Computed values

Task: estimate the DFT-PBEsol result for BaSrTi2O6 (Fm-3m).
Answer: volume 12 Å³ per atom

Task: estimate the DFT-PBE result for tetragonal BaTiO3 (P4mm) (at 2.5 GPa).
Answer: volume 13 Å³ per atom
As measured, BaTiO3 (P4mm) at ambient pressure has a volume of 12.85 Å³/atom (diffraction).

Task: estimate the MACE-MPA-0+D3(BJ) (machine-learned potential) result for LuTaO4 (P-4m2).
Answer: volume 11 Å³ per atom
In the lab, LuTaO4 (P2/c) shows a volume of 11.92 Å³/atom (diffraction).

Task: estimate the DFT-PBE result for ordered Cd0.5Zn0.5Te (P3m1).
Answer: volume 33 Å³ per atom

Q: What does GFN1-xTB (tight binding) give for ordered GaP0.6As0.4 (R3m) (-1% [0001] uniaxial strain)?
A: The volume is 23 Å³ per atom.

Task: estimate the MACE-MPA-0 (machine-learned potential) result for TaW3Si8 (I4/mmm) (+2% [001] uniaxial strain).
Answer: volume 14 Å³ per atom

Q: What does vdW-DF-cx give for WO3 (Cmcm) (+2.4% biaxial strain in the (010) plane)?
A: The volume is 14 Å³ per atom.
When unstrained WO3 (P21/c) is measured, the volume is 13.24 Å³/atom (diffraction).

Task: estimate the DFT-PBEsol result for fluorite TiO2 (Fm-3m).
Answer: volume 9 Å³ per atom
When TiO2 (P42/mnm) is measured, the volume is 10.40 Å³/atom (diffraction).

Q: What does Stillinger-Weber (force field) give for wurtzite ZnSe (ε_biax = +0.75% in the (0001) plane)?
A: The volume is 23 Å³ per atom.
Measurements on unstrained ZnSe (P63mc) find a volume of 22.39 Å³/atom (diffraction).

Q: What does DFT-r2SCAN give for rutile CrO2?
A: The volume is 9 Å³ per atom.
Measurements on CrO2 (P42/mnm) find a volume of 9.50 Å³/atom (diffraction).

Task: estimate the r²SCAN+D3(BJ) result for 1T-SnS2 (+1% [1-100] uniaxial strain).
Answer: volume 23 Å³ per atom

Q: What does DFT-PBEsol give for Nb4AsP3 (C2) (-1% biaxial strain in the (010) plane)?
A: The volume is 16 Å³ per atom.

Q: What does EAM (force field) give for PtCuTi (F-43m)?
A: The volume is 16 Å³ per atom.

Q: What does PBE+D3(BJ) give for MoReS4 (P-6m2) (at 4 GPa)?
A: The volume is 16 Å³ per atom.

Q: What does DFT-PBEsol give for NbIr (Pmma)?
A: The volume is 16 Å³ per atom.
In experiments on NbIr (P4/mmm), the volume is 15.68 Å³/atom (diffraction).

Task: estimate the DFT-PBEsol result for Nb2MnSi6 (C222) (ε_biax = +3% in the (001) plane).
Answer: volume 14 Å³ per atom

Q: What does r²SCAN+D3(BJ) give for ordered W0.5Mo0.5Te2 (Cm) (at 3 GPa)?
A: The volume is 24 Å³ per atom.

Task: estimate the PW91 result for delta-HfN.
Answer: volume 12 Å³ per atom
When it is measured, the volume is 11.53 Å³/atom (diffraction).

Q: What does PBE+D3(BJ) give for Mo3ReS8 (Imm2) (ε_biax = +1.5% in the (010) plane)?
A: The volume is 18 Å³ per atom.

Q: What does DFT-PBEsol give for GeCSi6 (Cm)?
A: The volume is 18 Å³ per atom.

Q: What does DFT (LDA) give for VMoS2Te2 (P-6m2)?
A: The volume is 19 Å³ per atom.

Q: What does DFT-PBEsol give for hexagonal ReB2 (P63/mmc) (at 6 GPa)?
A: The volume is 9 Å³ per atom.
In experiments on ReB2 (P63/mmc) at ambient pressure, the volume is 9.08 Å³/atom (diffraction).

Task: estimate the CHGNet 0.3.0 (machine-learned potential) result for CuAgCr2Ti2S8 (Imm2) (+1% uniaxial strain along [100]).
Answer: volume 19 Å³ per atom

Task: estimate the DFT-PBEsol result for Na2LiAg2F5 (Imm2) (at 12 GPa).
Answer: volume 11 Å³ per atom

Q: What does PET-OMat-S (machine-learned potential) give for Ba2SnTiO6 (P4/mmm) (+2% [100] uniaxial strain)?
A: The volume is 14 Å³ per atom.

Q: What does PBE+D3 give for chalcopyrite CuInSe2?
A: The volume is 25 Å³ per atom.
Experiment gives it a volume of 24.30 Å³/atom (293 K, diffraction).

Task: estimate the MACE-MPA-0 (machine-learned potential) result for ordered Sn0.5Si0.5O2 (R-3m).
Answer: volume 22 Å³ per atom

Task: estimate the MEAM (force field) result for FeCoNi2 (Pmm2) (-1.2% biaxial strain in the (100) plane).
Answer: volume 11 Å³ per atom

Q: What does DFT-PBEsol give for L12 Pt3Ga?
A: The volume is 15 Å³ per atom.
When Pt3Ga (P4/mbm) is measured, the volume is 14.76 Å³/atom (diffraction).

Q: What does DFT-PBEsol give for Cu2GaVSe4 (I-4)?
A: The volume is 21 Å³ per atom.

Task: estimate the DFT-PBEsol result for Au2CuSn3 (C2/m) (ε_biax = -3.6% in the (100) plane).
Answer: volume 20 Å³ per atom

Q: What does rev-vdW-DF2 give for h-BN (P63/mmc) (+1.5% biaxial strain in the (0001) plane)?
A: The volume is 9 Å³ per atom.
Measurements on unstrained BN (P63/mmc) find a volume of 9.04 Å³/atom (diffraction).